DFT results

PET-OMat-S (machine-learned potential) run on TiNi2Ga (P4/mmm, #123) finished: average volume per atom = 13.0 Å3/atom [experiment: TiNi2Ga (Fm-3m): volume = 12.71 Å³/atom (diffraction)]